DFT results

Formula & Symmetry & experiment & Theory & Result \\
\hline
CsS$_{2}$Sc & R$\bar{3}$m & - & r²SCAN+rVV10 & V/N 25.5 A^3/atom \\
K$_{2}$O$_{9}$Ti$_{4}$ & C2/m & - & r²SCAN+rVV10 & V/N 13.1 A^3/atom \\
In4TiS4 & P21/c & - & r²SCAN+rVV10 & enthalpy of formation -0.70 eV/atom \\
ordered Mg$_{0.25}$Zn$_{0.75}$O & P6$_{3}$mc & Mg0.25Zn0.75O (alloy, wurtzite, P63mc): band gap 3.8 eV (film, 300 K, optical absorption) & HSE06 & calculated minimum vertical gap between the valence and conduction bands 3.20 eV \\